Computed values

tetragonal PbGe [No. 119] by GGA-PBEsol => electronic DOS in a window of about ±0.2 eV centered on the Fermi energy 0.506 states/eV per atom, mean Fermi velocity ⟨v$_{F}$⟩ 11.85 10⁵ m/s
PtRhAl4 [P4/mmm] by DFT-LDA => electronic DOS in a window of about ±0.2 eV centered on the Fermi energy 0.432 states/eV per atom
rhombohedral CoNiSi$_{4}$ [No. 166], biaxially strained by -2% in the (0001) plane by r2SCAN meta-GGA => electronic DOS in a window of about ±0.2 eV centered on the Fermi energy 0.164 states/eV per atom, strain energy E$_{s}$ 13.54 meV atom⁻¹, mean in-plane stress (negative in compression) -8.641 GPa
D023 HfAl$_{3}$, biaxially strained by +0.75% in the (100) plane by GGA-PBE => electronic DOS in a window of about ±0.2 eV centered on the Fermi energy 0.289 states/eV per atom, strain energy E$_{s}$ 1.324 meV atom⁻¹, mean in-plane stress (negative in compression) 1.641 GPa
hexagonal WVS4 [#187] by LDA (VWN) => electronic DOS in a window of about ±0.2 eV centered on the Fermi energy 0.501 states/eV per atom, near-E$_{F}$ spin polarization -10.44 %, largest single-site spin moment (m$_{max}$) 0.226 μB
Fe3Zn [Pm-3m] by DFT-LDA => electronic DOS in a window of about ±0.2 eV centered on the Fermi energy 0.989 states/eV per atom, mean Fermi velocity ⟨v$_{F}$⟩ 2.678 10⁵ m/s, near-E$_{F}$ spin polarization 26.34 %, G$_{VRH}$ 73.15 GPa, aggregate Young's modulus Y (VRH) 196.0 GPa, elastic constant C$_{11}$ 239.4 GPa
γ-MoC by GGA-PBEsol => electronic DOS in a window of about ±0.2 eV centered on the Fermi energy 0.211 states/eV per atom, mean Fermi velocity ⟨v$_{F}$⟩ 5.666 10⁵ m/s, G$_{VRH}$ 259.7 GPa, aggregate Young's modulus Y (VRH) 632.5 GPa, elastic constant C$_{11}$ 659.6 GPa, elastic constant C$_{12}$ 224.7 GPa
SnSeTe, sheet, on the lattice of ZrSeTe by r2SCAN meta-GGA => electronic DOS in a window of about ±0.2 eV centered on the Fermi energy 0.255 states/eV per atom
trigonal CrCuSeTe [No. 156], under uniaxial strain of +1.6% in the [0001] direction by DFT-LDA => electronic DOS in a window of about ±0.2 eV centered on the Fermi energy 0.263 states/eV per atom, mean Fermi velocity ⟨v$_{F}$⟩ 3.246 10⁵ m/s, near-E$_{F}$ spin polarization 69.23 %, largest single-site spin moment (m$_{max}$) 3.211 μB
tetragonal TiVO$_{4}$ [No. 119] by revTPSS => electronic DOS in a window of about ±0.2 eV centered on the Fermi energy 0.528 states/eV per atom, near-E$_{F}$ spin polarization 98.74 %, largest single-site spin moment (m$_{max}$) 1.003 μB
orthorhombic Hf2TiRuN4 [#47] by DFT-LDA => electronic DOS in a window of about ±0.2 eV centered on the Fermi energy 0.485 states/eV per atom
trigonal Pt$_{2}$Pd$_{3}$Ge$_{2}$Sn$_{3}$ [No. 156], pressure: 2 GPa by SCAN => electronic DOS in a window of about ±0.2 eV centered on the Fermi energy 0.445 states/eV per atom
hexagonal NiY$_{2}$SnS$_{6}$ [No. 187] by PW91 => electronic DOS in a window of about ±0.2 eV centered on the Fermi energy 0.318 states/eV per atom
cubic BaLaTi$_{2}$O$_{6}$ [No. 225] by GGA-PBE => electronic DOS in a window of about ±0.2 eV centered on the Fermi energy 0.250 states/eV per atom
rhombohedral TaCu [No. 166] by GGA-PBE => electronic DOS in a window of about ±0.2 eV centered on the Fermi energy 0.763 states/eV per atom, mean Fermi velocity ⟨v$_{F}$⟩ 5.228 10⁵ m/s
FeCo5 [P-3m1] by GGA-PBE => electronic DOS in a window of about ±0.2 eV centered on the Fermi energy 1.095 states/eV per atom, near-E$_{F}$ spin polarization -69.99 %, largest single-site spin moment (m$_{max}$) 2.463 μB
cubic CuAgNiGa [No. 216] by GGA-PBEsol => electronic DOS in a window of about ±0.2 eV centered on the Fermi energy 0.442 states/eV per atom, mean Fermi velocity ⟨v$_{F}$⟩ 7.770 10⁵ m/s
L10 FePd [P4/mmm], at 1.5 GPa by AM05 => electronic DOS in a window of about ±0.2 eV centered on the Fermi energy 0.640 states/eV per atom, mean Fermi velocity ⟨v$_{F}$⟩ 4.871 10⁵ m/s, near-E$_{F}$ spin polarization -57.34 %, largest single-site spin moment (m$_{max}$) 2.858 μB, enthalpy difference with respect to the CsCl-type structure -144.9 meV atom⁻¹; vs experimental value: FePd (P4/mmm) at ambient pressure: ordered moment = 3.01 μB (for Fe, extrapolated from room temperature to 0 K, by neutron diffraction)
Hf3Co3Ge2Si [P-6] by LAK => electronic DOS in a window of about ±0.2 eV centered on the Fermi energy 0.346 states/eV per atom, near-E$_{F}$ spin polarization -35.74 %, largest single-site spin moment (m$_{max}$) 1.342 μB
orthorhombic AgPbSn [No. 69] by LDA (VWN) => electronic DOS in a window of about ±0.2 eV centered on the Fermi energy 0.403 states/eV per atom
rock-salt AlP [Fm-3m] by optB88-vdW => electronic DOS in a window of about ±0.2 eV centered on the Fermi energy 0.344 states/eV per atom, mean Fermi velocity ⟨v$_{F}$⟩ 6.278 10⁵ m/s
K2PbCuCl6 [Fm-3m] by GGA-PBEsol (remark: doubtful) => electronic DOS in a window of about ±0.2 eV centered on the Fermi energy 0.175 states/eV per atom
GaAlNP [Pmm2], +0.5% biaxial strain in the (001) plane by GGA-PBE (remark: doubtful) => electronic DOS in a window of about ±0.2 eV centered on the Fermi energy 0.030 states/eV per atom
trigonal GePbC$_{2}$ [No. 156] by DFT-LDA => electronic DOS in a window of about ±0.2 eV centered on the Fermi energy 0.243 states/eV per atom, mean Fermi velocity ⟨v$_{F}$⟩ 5.311 10⁵ m/s